* ordered Zr0.5Ti0.5NbN2 in No. 160, +1% biaxial strain in the (0001) plane: DFT (PBEsol) volume 10.6 Å^3/atom
* PbSnSeTe in No. 160, at 1 GPa: DFT-LDA volume 28.2 Å^3/atom
* YBaCuCrO5 in No. 99: DFT (PBEsol) volume 12.4 Å^3/atom
* In2AlPAs2 in No. 8, at 4.5 GPa: DFT-LDA volume 23.4 Å^3/atom
* AlSbO4 (aluminum antimonate) in No. 152: DFT (PBE) volume 16.4 Å^3/atom
* fluorite-type LuH2 in Fm-3m: rev-vdW-DF2 volume 10.3 Å^3/atom; vs observed: volume = 10.62 Å³/atom (diffraction)
* PbSrHfSnO6 in No. 47: MACE-MPA-0 (machine-learned potential) volume 14.1 Å^3/atom
* HfZr2GeO8 in No. 38, at 4.5 GPa: r2SCAN meta-GGA volume 10.7 Å^3/atom
* wurtzite CuI in P63mc: GFN1-xTB (tight binding) volume 29.7 Å^3/atom; vs observed: volume = 28.51 Å³/atom (diffraction)
* orthorhombic lanthanum borate, at 1.5 GPa: SevenNet-0 (machine-learned potential) volume 12.5 Å^3/atom; vs observed: LaBO3 (Pnma) at ambient pressure: volume = 12.52 Å³/atom (diffraction)
* Sb2AlAs3 in No. 119: PET-OMat-S (machine-learned potential) volume 29.7 Å^3/atom
* TaNbO4 in Cmmm: SevenNet-l3i5 (machine-learned potential) volume 12.2 Å^3/atom